Relaxed structures from a DFT study of interstitial Mn in MgAl2O4 (Fd-3m)

They can include metastable forms and reference structures, such as a clean host or a free molecule. Learned potentials proposed many of the starting structures, and made any amorphous part.

A periodic cell (Al24Mg12MnO48, atomic moments summing to 2.9 μB), relaxed in r2SCAN with forces of up to 0.18 eV/Å left:
85
Lattice="-8.0847 -4.0424 4.0424 -4.0424 4.0424 8.0847 -4.0424 8.0847 -4.0424" pbc="T T T"
Al -4.027 6.09 -2.02
O -5.949 6.201 -1.949
O -5.977 7.984 -0.159
O -10.015 3.958 -0.126
Al -6.071 6.066 -0.059
O -4.193 6.166 -0.146
Al -2.01 2.04 -0.019
Al -8.103 4.05 -0.012
O -3.924 1.908 0.076
O -6.202 4.151 0.053
O -7.981 5.966 0.065
Mg -7.083 1.027 0.953
Mg -11.119 5.067 0.982
Mg -7.047 9.11 0.98
O -6.118 5.937 1.788
O -3.927 0.106 1.87
O -2.129 1.911 1.866
O -10.21 1.969 1.937
Al -6.045 4.053 1.943
O -7.985 4.185 1.885
Al -2.016 0.014 1.988
Al -10.083 0.051 2.028
Al -4.037 2.02 1.968
Al -8.016 6.085 1.98
O -9.995 6.278 2.022
O -8.167 -0.085 2.121
O -5.944 2.139 2.055
O -4.116 3.923 2.071
O -12.23 3.967 2.128
O -8.166 8.001 2.113
Mg -5.05 -1 2.992
Mg -9.103 3.099 3.062
Mg -5.195 7.008 3.089
Al -10.498 6.493 3.736
O -10.071 8.247 3.746
O -5.894 3.904 3.823
O -7.631 6.179 3.8
O -8.172 -1.884 3.925
O -9.973 -0.089 3.932
Al -6.059 2.046 3.943
O -4.126 2.118 3.873
Al -8.077 0.025 4.01
Al -4.021 4.026 3.992
O -6.151 0.162 4.077
O -7.973 1.931 4.124
Al -12.171 4.012 4.055
O -12.143 5.992 4.149
Al -8.06 8.066 4.076
O -6.142 8.268 4.192
O -7.965 10.006 4.173
O -10.334 3.962 4.278
Mg -11.132 1.037 4.992
Mn -8.948 5.625 4.973
Mg -11.148 9.146 5.078
Mg -6.73 4.877 5.171
O -6.154 2.01 5.844
O -7.949 0.127 5.915
Al -5.991 0.141 5.926
O -3.973 4.153 5.933
Al -8.088 2.027 6.04
O -12.186 4.106 5.977
O -7.94 8.251 5.995
Al -12.191 6.021 6.136
Al -14.169 8.066 6.068
O -10.015 2.056 6.209
Al -10.322 3.888 6.161
O -8.18 3.913 6.18
O -14.078 6.187 6.19
O -5.899 6.22 6.194
O -12.237 7.949 6.156
O -10.36 5.752 6.316
Mg -9.185 -0.945 6.991
Mg -5.033 2.994 7.089
Mg -9.101 7.095 7.057
O -8.196 2.123 7.957
O -10.022 3.838 8.024
O -12.301 6.204 8.016
Al -10.099 1.979 8.11
Al -8.096 4.038 8.066
Al -14.165 6.091 8.117
O -10.228 0.096 8.206
O -12.03 1.894 8.189
O -6.16 4.161 8.153
O -10.214 1.88 10.002
Al -12.105 2.044 10.103

A periodic cell (Al24Mg12MnO48, charge +2, atomic moments summing to 4.7 μB), relaxed in r2SCAN with forces of up to 0.18 eV/Å left:
85
Lattice="-8.0847 -4.0424 4.0424 -4.0424 4.0424 8.0847 -4.0424 8.0847 -4.0424" pbc="T T T"
Al -6.012 8.031 -2.05
Al -4.011 6.028 -1.987
O -5.915 6.124 -1.92
O -5.863 7.883 -0.174
O -9.969 3.896 -0.126
O -4.107 6.128 -0.105
Al -8.066 4.027 -0.011
Al -6.022 6.012 -0.023
Al -2.025 2.037 0.084
O -6.169 4.129 0.119
O -7.951 5.946 0.085
O -3.939 1.916 0.16
Mg -6.931 8.979 0.811
Mg -7.068 1.006 1.024
Mg -11.127 5.008 0.967
O -10.17 1.862 1.939
O -7.969 4.154 1.914
O -6.181 5.954 1.914
Al -8.101 6.072 1.948
O -3.928 0.106 1.965
O -2.125 1.903 1.967
Al -4.032 2.013 2.05
Al -6.069 4.051 2.012
O -8.207 -0.133 2.13
O -12.187 3.893 2.126
O -10.01 6.183 2.064
O -8.185 8.086 2.077
O -5.954 2.148 2.161
O -4.164 3.935 2.164
Mn -8.251 10.275 2.415
Mg -9.091 3.026 3.025
Mg -5.025 7.07 3.01
Mg -5.062 -1.02 3.053
O -8.265 6.246 3.807
O -8.201 -1.911 3.933
O -10.001 -0.144 3.934
O -10.005 7.991 3.892
Al -8.096 -0.006 4.044
Al -6.102 2.008 4.009
O -4.154 2.141 4.003
Al -12.071 4.002 4.02
O -5.965 3.953 4.048
Al -4.015 4.079 4.013
Al -10.145 6.08 3.993
O -10.17 4.168 4.148
O -12.022 5.933 4.142
Al -8.087 8.063 4.083
O -6.186 0.126 4.154
O -7.986 1.91 4.16
O -6.157 8.132 4.171
O -7.902 9.933 4.254
Mg -7.232 5.215 4.865
Mg -11.098 9.11 5.029
Mg -11.097 0.993 5.069
O -6.182 1.965 5.949
O -12.003 4.153 5.936
O -10.183 5.953 5.922
Al -6.099 -0.033 6.046
O -7.981 0.127 5.956
O -3.969 4.153 5.957
Al -12.098 6.047 6.046
O -7.95 8.116 5.967
Al -8.123 2.006 6.068
Al -10.1 4.062 6.055
Al -14.089 8.103 6.062
Al -6.062 8.056 6.079
O -9.984 2.163 6.169
O -8.062 3.964 6.174
O -5.969 6.028 6.179
O -14.107 6.144 6.159
O -12.221 7.947 6.15
Mg -5.946 3.929 6.374
Mg -9.076 -1.002 7.087
Mg -9.098 7.051 7.099
O -8.205 2.149 7.975
O -9.978 3.955 7.963
O -12.217 6.146 7.952
Al -10.097 2.035 8.088
O -10.212 0.114 8.205
O -12.001 1.92 8.204
Al -8.109 4.054 8.165
O -6.189 4.165 8.232
Al -14.074 6.019 8.151
O -10.213 1.903 10.009
Al -12.095 2.049 10.116

A periodic cell (Al24Mg12MnO48, charge +4, net moment 3 μB), relaxed in HSE06:
85
Lattice="-8.0847 -4.0424 4.0424 -4.0424 4.0424 8.0847 -4.0424 8.0847 -4.0424" pbc="T T T"
Al -4.05 6.108 -2.015
O -6.013 6.208 -1.936
O -9.958 3.949 -0.096
O -4.186 6.247 -0.11
O -6.183 7.994 -0.116
Al -2.074 2.069 0.025
Al -8.073 3.96 0.014
Al -6.022 6.068 0.019
O -4.011 1.9 0.147
O -6.209 4.207 0.096
O -7.989 6.198 0.075
Mg -7.046 0.982 1.046
Mg -11.089 5.087 0.995
Mg -7.661 9.925 1.836
O -10.255 1.949 1.899
O -2.197 1.94 1.924
O -7.98 4.174 1.876
O -6.188 5.953 1.901
O -8.152 8.015 1.893
Al -10.123 0.027 2.044
Al -2.006 0.068 2.036
Al -4.073 2.082 1.998
Al -6.072 4.055 2.024
Al -10.137 8.042 2.012
O -5.955 2.158 2.147
O -12.278 3.972 2.145
Al -8.07 6.028 2.05
O -9.946 6.17 2.124
Mg -4.482 -1.815 2.211
O -8.226 -0.08 2.165
O -3.992 0.095 2.154
O -4.163 3.936 2.172
Mg -9.079 3.017 3.022
Mg -5.097 7.128 3.001
O -9.872 7.943 3.845
O -8.239 -1.913 3.946
O -10.05 -0.087 3.947
O -8.132 6.211 3.901
Al -8.161 -0.02 4.043
Mn -4.051 0.013 4.045
O -4.154 1.911 3.972
Al -6.12 2.042 4.029
O -5.933 3.902 3.952
Al -12.066 4.087 4.047
Al -4.07 4.15 4.034
Al -10.069 6.041 4.023
O -7.979 10.001 3.991
O -10.177 4.154 4.143
O -11.988 5.981 4.145
Al -8.035 8.069 4.129
O -5.961 0.115 4.163
O -7.956 1.863 4.158
O -6.181 8.228 4.169
Mg -10.937 8.979 4.936
Mg -7.061 5.058 5.046
Mg -11.148 1.05 5.068
O -7.949 0.096 5.945
O -3.958 3.957 5.935
O -12.002 4.148 5.925
O -10.2 5.976 5.926
O -6.13 1.902 5.984
Al -10.104 4.041 6.047
Al -12.103 6.027 6.045
O -8.013 8.255 5.967
Al -8.092 2.002 6.063
O -9.973 2.119 6.191
O -8.172 3.897 6.166
O -13.936 6.237 6.197
O -5.986 6.177 6.206
O -12.227 8.195 6.197
Mg -9.139 -1.02 7.095
Mg -9.124 7.094 7.086
Mg -5.248 3.173 7.197
O -10.004 3.924 7.963
Al -8.15 4.083 8.004
O -12.18 6.169 7.959
Al -10.188 2.021 8.056
O -8.206 2.151 8.142
Al -14.082 6.089 8.119
O -10.269 0.119 8.186
O -12.09 1.942 8.216
O -6.313 4.209 8.288
O -10.334 1.873 9.978
Al -10.114 0.013 10.109
Al -12.167 2.084 10.13

A periodic cell (Al24Mg12MnO48, charge +3, net moment 4 μB), relaxed in HSE06:
85
Lattice="-8.0847 -4.0424 4.0424 -4.0424 4.0424 8.0847 -4.0424 8.0847 -4.0424" pbc="T T T"
Al -4.052 5.99 -1.974
Al -6.042 7.944 -1.989
O -5.93 6.071 -1.885
O -9.964 3.839 -0.074
O -4.128 6.064 -0.073
O -5.906 7.826 -0.098
Al -8.063 3.972 0.048
Al -6.052 5.977 0.047
Al -2.034 1.996 0.116
O -7.965 5.88 0.145
O -3.934 1.892 0.197
O -6.165 4.075 0.178
Mg -6.28 9.601 0.281
Mg -11.137 4.945 1.002
Mg -7.064 0.96 1.074
O -10.251 1.832 1.922
O -3.948 0.071 1.995
O -7.973 4.087 1.964
O -6.186 5.885 1.973
Al -8.097 6.002 1.995
Al -10.157 8.01 2.03
O -2.151 1.867 2.146
Al -4.07 1.959 2.051
Al -6.078 3.999 2.071
O -10.024 6.138 2.104
Mn -8.091 9.974 2.149
O -8.233 -0.167 2.161
O -5.936 2.086 2.226
O -12.216 3.83 2.156
O -4.157 3.85 2.24
O -8.248 8.089 2.155
Mg -9.14 2.977 3.036
Mg -5.046 -1.055 3.119
Mg -5.049 7.03 3.052
O -8.267 6.183 3.851
O -10.066 7.905 3.928
O -8.22 -1.952 3.987
O -10.022 -0.188 3.963
Al -10.159 6.018 4.026
O -7.945 9.901 4.028
Al -8.103 -0.027 4.052
Al -6.139 1.962 4.064
Al -12.088 3.902 4.068
O -5.953 3.879 4.084
Al -4.04 4.024 4.08
Al -8.121 8.006 4.088
O -6.205 0.088 4.174
O -8.009 1.89 4.179
O -4.138 2.066 4.188
O -10.211 4.123 4.177
O -12.146 5.875 4.179
O -6.181 8.092 4.207
Mg -7.211 5.13 4.921
Mg -11.125 0.934 5.118
Mg -11.11 9.054 5.074
O -7.962 0.14 5.931
O -10.199 5.902 5.946
O -6.167 1.914 5.993
O -3.941 3.911 6.037
O -11.996 4.094 5.981
O -7.992 8.119 5.953
Al -8.125 1.996 6.093
Al -10.113 4.005 6.098
Al -12.075 5.996 6.121
Al -6.09 8.018 6.092
Al -14.072 8.055 6.144
O -9.997 2.1 6.219
O -8.071 3.909 6.231
O -5.949 5.952 6.228
O -14.048 6.1 6.187
O -12.209 7.898 6.211
Mg -5.857 3.788 6.52
Mg -8.974 -0.909 7.037
Mg -9.108 7.024 7.116
O -8.218 2.09 8.018
O -9.989 3.9 8.009
O -12.218 6.09 8.006
Al -10.103 1.984 8.138
Al -14.086 5.97 8.149
Al -8.125 4.007 8.2
O -10.213 -0.012 8.264
O -12.009 1.834 8.281
O -6.209 4.157 8.322
O -10.239 1.832 10.064
Al -12.11 2.022 10.174

A periodic cell (Al24Mg12MnO48, charge +2, net moment 5 μB), relaxed in HSE06:
85
Lattice="-8.0847 -4.0424 4.0424 -4.0424 4.0424 8.0847 -4.0424 8.0847 -4.0424" pbc="T T T"
Al -4.032 6.066 -2.028
O -5.951 6.196 -1.916
O -9.989 3.962 -0.101
O -4.148 6.191 -0.129
O -5.955 7.991 -0.072
Al -2.035 2.01 -0.022
Al -8.093 4.066 -0.007
Al -6.038 6.051 -0.034
O -3.96 1.89 0.09
O -6.183 4.203 0.111
O -7.981 6.041 0.105
Mg -7.084 1.009 1.002
Mg -11.123 5.065 1.012
O -10.199 1.89 1.899
O -2.168 1.899 1.883
Al -4.082 2.099 1.943
O -7.975 4.203 1.903
O -6.18 6.094 1.907
Mg -6.182 8.388 1.906
Al -2.003 0.006 1.962
O -3.963 0.102 1.981
Al -6.075 4.072 2.011
Al -8.12 6.05 2.048
O -8.189 -0.147 2.109
O -5.993 2.173 2.093
O -12.244 3.948 2.132
O -4.184 3.989 2.092
O -10.002 6.196 2.135
O -8.159 7.991 2.131
Mg -5.187 -1.177 2.899
Mg -9.097 3.044 3.018
Mg -4.908 6.884 3.177
O -4.236 2.224 3.85
O -8.2 -1.922 3.924
O -10.002 -0.129 3.911
O -5.994 3.988 3.902
O -8.215 6.191 3.938
O -9.997 7.99 3.927
Al -8.106 -0.017 4.021
Al -6.142 2.098 4.004
Al -12.092 4.051 4.015
O -6.154 8.186 4.027
O -6.104 0.102 4.122
O -7.995 1.89 4.125
Al -4.035 4.019 4.051
Al -10.114 6.066 4.054
Al -8.114 8.093 4.079
Mn -3.877 0.401 4.208
O -10.226 4.143 4.174
O -12.003 5.949 4.167
O -7.961 9.991 4.168
Mg -11.104 1.012 5.017
Mg -11.117 9.107 5.048
Mg -7.112 5.054 5.067
O -7.991 0.091 5.925
O -6.203 1.899 5.918
O -7.954 8.186 5.944
O -12.144 4.143 5.975
O -3.955 4.097 5.959
O -10.229 5.933 5.972
Al -6.124 0.006 6.083
Al -8.107 2.01 6.05
Al -10.111 4.028 6.079
Al -12.094 6.126 6.082
O -10.02 2.125 6.171
O -8.218 3.913 6.169
O -14.006 6.189 6.207
O -5.958 6.167 6.151
O -12.229 8.004 6.182
Mg -9.111 -1.06 7.066
Mg -5.062 2.982 7.06
Mg -9.11 7.087 7.074
O -8.205 2.12 7.971
O -10.019 3.895 7.981
O -12.222 6.209 7.991
Al -10.088 1.953 8.07
Al -8.108 4.025 8.065
Al -14.131 6.126 8.119
O -10.212 0.054 8.174
O -6.203 4.133 8.18
O -11.96 1.812 8.253
O -10.263 1.806 9.95
Al -10.136 -0.059 10.077
Al -12.143 1.953 10.125
Al -14.133 4.027 10.103

A periodic cell (Al24Mg12MnO48, charge +1, net moment 4 μB), relaxed in HSE06 with forces of up to 0.14 eV/Å left:
85
Lattice="-8.0847 -4.0424 4.0424 -4.0424 4.0424 8.0847 -4.0424 8.0847 -4.0424" pbc="T T T"
Al -6.042 8.05 -2.067
Al -4.047 6.046 -2.023
O -5.958 6.162 -1.909
O -5.929 7.974 -0.157
O -10.004 3.946 -0.079
O -4.166 6.167 -0.109
Al -2.003 2.016 -0.022
Al -8.096 4.036 0.024
Al -6.067 6.029 -0.001
O -3.909 1.909 0.101
O -6.183 4.142 0.114
O -7.993 5.941 0.114
Mg -6.219 9.952 0.384
Mn -7.842 8.335 0.456
Mg -7.071 1.001 1.01
Mg -11.138 5.042 1.012
O -3.932 0.098 1.894
O -10.228 1.896 1.925
O -7.988 4.153 1.924
O -6.201 5.95 1.908
O -2.115 1.911 1.974
Al -4.063 2.043 1.967
Al -6.072 4.051 2.009
Al -10.123 8.09 2.047
O -8.194 -0.129 2.104
O -5.954 2.143 2.106
O -12.232 3.912 2.124
O -4.16 3.946 2.097
Al -8.122 6.02 2.076
O -10.07 6.161 2.164
O -8.282 7.891 2.258
Mg -5.12 -1.092 2.951
Mg -9.13 3.048 3.021
Mg -5.087 7.091 3.008
O -8.186 -1.906 3.921
O -9.979 -0.121 3.931
O -4.146 2.17 3.864
O -5.954 3.942 3.916
Al -8.07 0.023 3.981
Al -6.088 2.044 4.011
Al -12.121 4.01 4.037
Al -4.068 4.069 4.007
O -8.24 6.139 3.977
O -10.067 7.956 3.959
O -6.17 0.125 4.1
O -7.978 1.944 4.111
Al -10.134 6.07 4.059
Al -8.103 8.07 4.079
O -10.257 4.172 4.151
O -12.174 5.966 4.163
O -6.186 8.181 4.17
O -7.989 9.98 4.172
Mg -11.118 1.01 5.026
Mg -7.073 5.048 5.054
Mg -11.136 9.104 5.07
O -7.922 0.19 5.863
O -6.161 1.927 5.922
O -3.924 4.155 5.925
Al -8.069 2.067 6.021
O -12.023 4.159 5.954
O -10.25 5.957 5.952
O -7.985 8.18 5.97
Al -10.123 4.042 6.063
Al -12.109 6.078 6.141
Al -14.141 8.098 6.124
Al -6.072 8.076 6.055
O -9.987 2.12 6.152
O -8.207 3.943 6.167
O -5.948 6.166 6.165
O -12.232 7.997 6.208
O -13.996 6.22 6.252
Mg -8.96 -0.891 6.886
Mg -5.016 3.006 7.047
Mg -9.107 7.065 7.075
O -8.2 2.116 7.947
Al -10.103 2.017 8.041
O -9.992 3.927 7.964
O -12.235 6.177 8.015
Al -8.081 4.033 8.068
Al -14.167 6.048 8.102
O -10.198 -0.032 8.173
O -11.999 1.895 8.15
O -6.157 4.152 8.183
O -10.233 1.866 9.923
Al -12.144 2.009 10.078

A periodic cell (Al24Mg12MnO48, net moment 3 μB), relaxed in HSE06:
85
Lattice="-8.0847 -4.0424 4.0424 -4.0424 4.0424 8.0847 -4.0424 8.0847 -4.0424" pbc="T T T"
Al -2.04 4.057 -2.017
Al -4.018 6.144 -1.934
Al -6.068 8.104 -1.922
O -5.939 6.212 -1.811
O -9.817 4.031 -0.141
Al -7.997 4.051 -0.021
O -4.143 6.181 -0.028
O -5.998 7.987 0.026
Al -2.043 2.047 0.08
O -7.92 5.924 0.115
Al -6.05 6.087 0.071
O -3.955 1.938 0.167
O -6.121 4.158 0.165
Mg -11.243 4.809 0.908
Mg -7.053 1.006 1.048
Mg -7.129 9.148 1.158
O -7.939 4.127 1.95
O -3.941 0.123 1.97
O -10.14 1.866 2.012
O -2.154 1.942 1.971
O -6.184 5.934 1.99
Al -8.15 5.997 1.962
O -8.297 7.838 2.013
Al -10.183 7.904 1.968
O -8.223 -0.136 2.123
Al -4.043 2.03 2.075
Al -6.054 4.052 2.06
O -10.086 6.024 2.065
O -5.959 2.151 2.187
O -4.163 3.952 2.195
O -12.291 4.031 2.333
Mg -5.019 -1.043 3.087
Mg -9.076 3.034 3.074
Mg -5.057 7.093 3.063
Mn -8.86 10.035 3.285
O -8.223 -1.922 3.928
O -10.028 -0.135 3.928
O -8.296 6.16 3.855
O -10.137 7.836 3.855
Al -8.113 -0.019 4.038
O -4.157 2.14 3.961
Al -10.189 5.996 4
Al -8.128 7.966 4.027
O -6.217 0.077 4.131
Al -6.061 1.975 4.055
O -5.949 3.929 4.099
Al -3.987 4.052 4.068
O -7.972 1.893 4.179
Al -12.173 4.051 4.153
O -10.201 4.127 4.212
O -12.036 5.923 4.231
O -6.22 8.212 4.162
O -7.696 10.698 4.455
Mg -7.228 5.156 4.922
Mg -10.992 9.148 5.02
Mg -11.103 1.007 5.098
O -8.019 0.077 5.935
O -3.894 4.21 5.949
O -7.99 8.213 5.932
O -6.199 1.874 5.951
O -11.987 4.156 6.029
O -10.16 5.934 5.967
Al -8.096 1.975 6.091
Al -10.092 4.053 6.096
Al -12.079 6.087 6.101
Al -14.074 8.105 6.083
O -9.963 2.152 6.193
O -8.05 3.929 6.203
O -5.984 6.054 6.168
O -13.961 6.212 6.213
O -12.125 7.986 6.153
Mg -5.769 3.889 6.386
Mg -9.064 -1.043 7.132
Mg -9.089 7.094 7.095
O -8.19 2.14 7.994
O -9.957 3.951 7.988
O -12.179 6.182 8.008
Al -10.077 2.029 8.109
Al -14.085 6.144 8.134
O -10.181 0.122 8.21
O -11.985 1.937 8.196
Al -8.083 4.052 8.165
O -6.202 4.211 8.259
O -10.181 1.942 9.998
Al -12.072 2.045 10.109

A periodic cell (Al24Mg12MnO48, charge -1), relaxed in HSE06:
85
Lattice="-8.0847 -4.0424 4.0424 -4.0424 4.0424 8.0847 -4.0424 8.0847 -4.0424" pbc="T T T"
Al -2.039 4.049 -2.021
Al -4.045 6.041 -2.039
O -5.944 6.158 -1.941
O -5.899 7.934 -0.198
O -9.99 3.949 -0.083
O -4.137 6.15 -0.137
Al -2.008 2.015 -0.022
Al -8.078 4.055 0.015
Al -6.047 6.048 -0.035
O -3.913 1.912 0.097
O -6.164 4.144 0.056
O -7.955 5.942 0.076
Mg -6.716 9.248 0.867
Mg -7.072 1.003 1.043
Mg -11.185 5.002 0.967
O -6.091 5.891 1.837
O -3.909 0.112 1.881
O -10.236 1.938 1.925
O -2.102 1.89 1.888
O -7.957 4.201 1.894
Al -2 -0.028 1.971
Al -4.02 2.03 2.005
Al -6.025 4.077 1.952
Al -8.053 6.174 1.971
O -8.239 -0.109 2.103
O -5.937 2.21 2.058
O -12.235 3.893 2.109
O -4.095 3.934 2.106
O -7.416 7.967 2.151
O -10.194 5.898 2.33
Al -10.426 7.686 2.368
Mg -9.156 3.133 2.972
Mg -5.163 7.1 3.011
Mg -5.04 -0.927 3.096
O -8.184 -1.879 3.917
O -10.008 -0.118 3.918
O -6.291 0.308 3.857
Al -6.203 2.142 3.924
O -4.073 2.175 3.894
O -5.943 3.999 3.85
O -8.196 6.19 3.901
Al -8.103 0.053 3.984
Al -12.125 4.008 4.036
Al -4.034 4.068 4.024
Al -8.062 8.108 3.951
O -8.113 1.972 4.106
O -10.247 4.093 4.248
O -12.109 5.914 4.216
Al -10.095 5.942 4.178
O -10.133 7.806 4.158
O -6.122 8.229 4.239
O -7.977 10 4.155
Mg -11.093 1.031 5.039
Mg -7.071 5.04 5.042
Mg -11.165 9.117 5.101
Mn -4.887 0.628 5.38
O -6.281 2.17 5.766
O -8.057 0.112 5.945
O -7.977 8.186 5.928
Al -8.098 2.075 6.019
O -12.058 4.142 5.984
O -3.919 4.185 5.951
O -10.238 5.89 6.033
Al -10.159 4.003 6.135
Al -12.127 6.075 6.117
Al -14.137 8.128 6.103
O -10.004 2.125 6.21
O -8.248 3.978 6.179
O -5.959 6.161 6.169
O -13.99 6.256 6.234
O -12.237 7.992 6.211
Mg -5.041 2.968 6.987
Mg -9.15 -1.018 7.086
Mg -9.08 7.069 7.05
O -8.173 2.14 7.949
O -9.993 3.919 8.016
O -12.225 6.189 8.017
Al -10.098 2.027 8.109
Al -8.07 4.048 8.074
Al -14.139 6.069 8.114
O -10.198 0.128 8.223
O -12.02 1.931 8.181
O -6.143 4.139 8.157
O -10.196 1.941 10.013
Al -12.129 2.042 10.087

A periodic cell (Al24Mg12MnO48, charge -1, net moment 2 μB), relaxed in HSE06 with forces of up to 0.15 eV/Å left:
85
Lattice="-8.0847 -4.0424 4.0424 -4.0424 4.0424 8.0847 -4.0424 8.0847 -4.0424" pbc="T T T"
Al -6.048 8.05 -2.063
O -5.919 6.145 -1.964
Al -4.035 6.053 -2.046
O -5.899 7.92 -0.189
O -9.971 3.968 -0.083
Al -6.009 6.024 -0.066
O -4.121 6.15 -0.138
Al -2.016 2.015 -0.012
Al -8.048 4.05 -0.001
O -7.858 5.888 -0.038
O -3.915 1.913 0.115
O -6.118 4.117 0.078
Mg -6.669 9.252 0.89
Mg -11.197 4.999 0.956
Mg -7.064 1.007 1.071
O -6.085 5.916 1.828
O -3.913 0.105 1.875
O -2.115 1.888 1.906
O -10.23 1.951 1.93
O -7.966 4.241 1.88
Al -7.992 6.223 1.898
Al -10.114 0.01 2.038
Al -4.032 2.019 2.024
Al -6.026 4.084 1.964
O -8.246 -0.111 2.106
O -5.942 2.221 2.088
O -12.246 3.886 2.104
O -4.093 3.925 2.138
O -7.446 8.051 2.243
Al -10.439 7.671 2.279
O -10.462 5.913 2.415
Mg -9.154 3.163 2.973
Mg -5.145 7.097 3.033
Mg -5.026 -0.998 3.052
O -6.303 0.298 3.806
O -8.2 -1.877 3.916
O -10.017 -0.113 3.927
O -4.104 2.139 3.94
O -5.946 4.007 3.864
O -8.213 6.181 3.872
Al -8.116 0.062 3.977
Al -6.209 2.154 3.969
Al -12.122 4.022 4.034
Al -4.035 4.061 4.042
O -10.037 7.889 4.045
Al -8.016 8.099 3.997
O -8.11 1.989 4.107
O -7.962 10 4.148
Al -10.104 5.972 4.166
O -10.253 4.107 4.254
O -12.173 5.921 4.278
O -6.094 8.228 4.266
Mg -7.093 5.049 5.038
Mn -4.835 0.369 5.125
Mg -11.099 1.028 5.058
Mg -11.138 9.105 5.076
O -6.3 2.187 5.815
O -8.068 0.144 5.931
O -7.964 8.186 5.935
Al -8.106 2.091 6.031
O -12.054 4.144 6.003
O -3.924 4.172 5.962
O -10.239 5.926 6.013
Al -10.165 4.019 6.135
Al -12.132 6.075 6.133
Al -14.131 8.123 6.103
O -10.012 2.134 6.216
O -8.266 3.997 6.19
O -5.972 6.157 6.175
O -12.22 7.979 6.187
O -13.999 6.264 6.267
Mg -5.059 2.988 7.018
Mg -9.125 -1.026 7.078
Mg -9.061 7.056 7.056
O -8.188 2.139 7.962
O -10.004 3.926 8.022
O -12.21 6.194 8.029
Al -10.107 2.022 8.107
Al -8.079 4.049 8.08
Al -14.127 6.081 8.128
O -10.204 0.109 8.22
O -12.027 1.922 8.191
O -6.152 4.147 8.169
O -10.211 1.924 10.004
Al -12.143 2.035 10.094

A periodic cell (Al24Mg12MnO48, charge -3, net moment 2 μB), relaxed in HSE06:
85
Lattice="-8.0847 -4.0424 4.0424 -4.0424 4.0424 8.0847 -4.0424 8.0847 -4.0424" pbc="T T T"
Al -5.891 8.109 -2.071
Al -3.962 6.079 -2
O -5.801 6.233 -1.997
Mn -8.704 5.358 -0.789
Al -6.349 6.086 -0.165
O -5.804 7.991 -0.189
O -4.028 6.189 -0.143
Al -1.945 2.044 0.004
O -3.829 1.92 0.121
O -8.039 7 0.135
O -5.875 3.963 0.214
Al -7.734 3.761 0.295
Mg -10.904 5.082 0.949
Mg -7.205 8.791 0.899
Mg -7.106 1.195 1.101
O -3.696 0.105 1.828
O -6.251 5.934 1.821
Al -8.388 6.163 1.756
O -10.157 1.921 1.869
O -2.03 1.962 1.919
O -7.439 3.121 1.911
Al -10.068 0.036 2.019
Al -5.941 4.127 2.027
Al -3.904 1.978 2.065
O -12.093 3.964 2.083
O -8.186 -0.045 2.17
O -4.115 3.895 2.167
O -5.654 1.572 2.326
O -10.227 6.373 2.259
O -8.319 8.036 2.308
Mg -5.271 -0.393 2.826
Mg -9.041 3.163 2.952
Mg -5.118 7.083 2.962
O -8.163 -1.858 3.944
O -5.933 3.933 3.899
O -9.983 -0.084 3.955
O -4.081 2.166 4.027
Al -12.06 4 4.012
Al -4.051 4.068 4.033
Al -8.12 0.064 4.128
Al -6.068 2.025 4.1
Al -10.135 6.102 4.098
O -8.27 6.2 4.072
O -10.077 8.037 4.094
Al -8.136 8.059 4.123
O -8.018 1.988 4.232
O -10.169 4.178 4.195
O -12.019 5.893 4.154
O -6.179 8.152 4.162
O -7.995 9.914 4.194
O -6.3 0.18 4.35
Mg -7.052 5.075 5.043
Mg -11.106 1.035 5.066
Mg -11.192 9.168 5.231
O -12.011 4.115 5.939
O -4.001 4.212 5.873
O -12.504 7.857 5.855
O -6.199 2.015 6.029
Al -12.225 6.015 5.993
O -10.276 5.981 5.995
O -7.907 8.197 6.005
O -8.079 0.232 6.057
Al -8.121 2.101 6.101
Al -10.129 4.094 6.103
O -14.153 5.955 6.064
Al -6.168 0.119 6.231
O -10.024 2.2 6.22
O -8.191 4.005 6.205
O -5.924 6.21 6.172
Mg -8.985 6.995 7.023
Mg -4.933 3.036 7.113
Mg -9.058 -0.983 7.176
O -14.431 7.792 7.736
O -12.308 6.101 7.837
O -8.205 2.2 7.996
O -9.99 4.03 8.013
Al -14.216 6.006 8.012
Al -10.123 2.107 8.119
Al -8.007 4.078 8.089
O -6.051 4.207 8.143
O -10.296 0.17 8.151
O -12.055 1.971 8.169
Al -10.264 -0.255 9.986
O -10.248 2.099 9.985
Al -12.106 2.088 10.115
